DFT results

MgRhAs (space group P4/nmm) / r²SCAN / μ_0M 0.049 T / spin polarization of the density of states at the Fermi level 9 %
Na3LaPu2S6 (space group C2/m) / r²SCAN / μ_0M 0.40 T
C8H12Cu2O8P2 (space group P21/c) / r2SCAN+rVV10 / μ_0M 0.040 T
Rb2Pu3O8(SeO3)2 (space group P-1) / r²SCAN / μ_0M 0.19 T
Y3CuGa2 (space group Pnma) / r²SCAN / μ_0M 0.068 T / spin polarization of the density of states at the Fermi level 0.0 %
Rb3LiPu2Se6 (space group C2/m) / r2SCAN+rVV10 / μ_0M 0.26 T
K3Ac3NpO8 (space group R-3m) / r²SCAN / μ_0M 0.11 T
VCrP (space group Ima2) / r²SCAN / μ_0M 0.016 T / spin polarization of the density of states at the Fermi level -25 %
ScFeSi (space group I4/mmm) / r²SCAN / μ_0M 0.51 T / spin polarization of the density of states at the Fermi level -28 %
L12 Ni3Ga / r²SCAN / μ_0M 0.25 T / spin polarization of the density of states at the Fermi level -59 %; vs expt.: Ni3Ga (Pm-3m): saturation moment per atom = 0.029 μB (doped with 0.1 at.% Fe; printed per Fe atom, magnetization)
MnTaS4 (space group P2/m) / r2SCAN+rVV10 / μ_0M 0.38 T / spin polarization of the density of states at the Fermi level 51 %
NiRh4Zn (space group C2/m) / r²SCAN / μ_0M 0.32 T / spin polarization of the density of states at the Fermi level 27 %
ZnCrSiO5 (space group P-1) / r2SCAN+U / μ_0M 0.27 T
NaZnVF6 (space group P-31c) / r2SCAN+U / μ_0M 0.20 T
MnRu (space group Pm-3m) / r²SCAN / μ_0M 1.37 T / spin polarization of the density of states at the Fermi level 62 %
LiMn3(HSeO3)6(SeO3)2 (space group R-3) / r2SCAN+U / μ_0M 0.26 T
Fe3Ni (space group P4/mmm) / r²SCAN / μ_0M 2.33 T / spin polarization of the density of states at the Fermi level -64 %
CrMn4Co10Si5 (space group R-3m) / r²SCAN / μ_0M 1.28 T / spin polarization of the density of states at the Fermi level 100 %
KCdPu2Br8 (space group P2/m) / r2SCAN+rVV10 / μ_0M 0.31 T / spin polarization of the density of states at the Fermi level 100 %
Rb2NaWF6 (space group Fm-3m) / r2SCAN+U / μ_0M 0.22 T
CdInPuBr6 (space group P-31c) / r2SCAN+rVV10 / μ_0M 0.18 T
Ni4InSe8 (space group F-43m) / r²SCAN / μ_0M 0.12 T / spin polarization of the density of states at the Fermi level 71 %
Ni5Pd4Pt (space group P4/mmm) / r²SCAN / μ_0M 0.55 T / spin polarization of the density of states at the Fermi level -77 %
Rb2FePu3O12 (space group C2/m) / r²SCAN / μ_0M 0.38 T
Eu2TaN3 (space group Cmc2_1) / r²SCAN / μ_0M 1.53 T / spin polarization of the density of states at the Fermi level 100 %
Hf2RuB2 (space group P4/mbm) / r²SCAN / μ_0M 0.015 T / spin polarization of the density of states at the Fermi level 14 %
Ba2Zn3Ga2 (space group C2/m) / r²SCAN / μ_0M 0.026 T / spin polarization of the density of states at the Fermi level 7 %
CeScSi-type GdTiGe / r²SCAN / μ_0M 1.63 T / spin polarization of the density of states at the Fermi level 38 %; vs expt.: saturation moment per atom = 2.333 μB (polycrystal, 10 K, saturation magnetisation)
SrFePuO6 (space group P-31c) / r2SCAN+U / μ_0M 0.53 T
Cs3LiPu2Br9 (space group P-3m1) / r2SCAN+U / μ_0M 0.23 T / spin polarization of the density of states at the Fermi level 100 %
BaMgCoF6 (space group C2/c) / r2SCAN+U / μ_0M 0.25 T
VCrCoGa (space group F-43m) / r²SCAN / μ_0M 0.23 T / spin polarization of the density of states at the Fermi level -97 %